First-principles data

TaSe$_{2}$, two-dimensional (2D) nanosheet
functional: DFT-PBE
remark: without LO-TO splitting
highest phonon wavenumber at q = 0 (without LO–TO splitting): 253 1/cm

TiSiO$_{4}$ [Cmmm]
functional: DFT (LDA)
remark: without LO-TO splitting
highest phonon wavenumber at q = 0 (without LO–TO splitting): 870 1/cm

CrO3 [Ama2], +1.6% biaxial strain in the (010) plane, other dimensions held
functional: DFT-r2SCAN
theoretical minimum direct band gap: 2.391 eV
measured: unstrained CrO3 (Ama2): optical gap 2.0 eV

In$_{3}$Cu$_{5}$O$_{4}$ [Cm]
functional: MACE-MPA-0 (machine-learned potential)
mean atomic volume: 16.4 Å³/atom

AlN [F-43m], +2.4% uniaxial strain along [111], other dimensions held
functional: GW (G0W0@PBE)
theoretical minimum direct band gap: 5.249 eV
measured: AlN (F-43m): smallest direct gap 5.93 eV (film, spectroscopic ellipsometry)

AlH3 [R-3c], +2% uniaxial strain along [0001], other dimensions held
functional: DFT-PBE
remark: doubtful
direction-averaged hole mass m$_{h}$ (harmonic mean): 2.453 mₑ

Cu$_{4}$InAu$_{3}$Sn$_{4}$ [P4mm], ε$_{biax}$ = -0.8% in the (001) plane
functional: DFT-PBE
lattice constant a: 4.252 Å
unit-cell parameter c: 12.84 Å
volumetric mass density: 10.26 g/cm³
average nearest-neighbor distance: 2.734 Å
shortest Au–X distance (X in the first shell): 2.697 Å
longest Au–neighbour distance in the first coordination sphere: 3.367 Å

InGaTe$_{2}$ [P$\bar{6}$m2]
functional: PBE+D3(BJ)
bulk modulus K: 24 GPa

MgSiSb$_{2}$O$_{8}$ [Amm2]
functional: DFT-PBEsol
mean atomic volume: 12.6 Å³/atom

CaSrTi$_{2}$O$_{6}$ [Amm2], biaxially strained by -3% in the (001) plane, cell otherwise fixed
functional: r2SCAN+D3(BJ)-ATM
direction-averaged hole mass m$_{h}$ (harmonic mean): 1.164 mₑ
strain-induced change in total energy: 31.88 meV per atom
mean in-plane stress (negative in compression): -15.71 GPa

CoSi [F-43m]
functional: MACE-MPA-0 (machine-learned potential)
ΔE$_{f}$: 0.37 eV atom⁻¹
measured: CoSi (P213): formation enthalpy -100 kJ/mol (298 K)

SnSi$_{4}$C$_{5}$ [P3m1], ε$_{biax}$ = -3.6% in the (0001) plane
functional: DFT-PBEsol
mean atomic volume: 10.8 Å³/atom

Sc$_{2}$Ge$_{2}$Te$_{5}$ [P$\bar{3}$m1]
functional: HSE03
theoretical band gap: 0.90 eV

CdPbPF [P-6m2]
functional: DFT (LDA)
near-Fermi-level density of states (DOS, window half-width ≈ 0.2 eV): 0.281 states/eV per atom
mean magnitude of the group velocity on the Fermi surface: 6.513 10⁵ m/s

InGa$_{3}$TeSe$_{3}$ [P3m1], [1$\bar{1}$00], [11$\bar{2}$0] shear strain component = +2.4%
functional: HSE03
theoretical band gap: 0.81 eV

HfPdAl [F-43m], on the lattice of HfAuAl
functional: DFT-PBEsol
remark: without LO-TO splitting
highest phonon wavenumber at q = 0 (without LO–TO splitting): 230 1/cm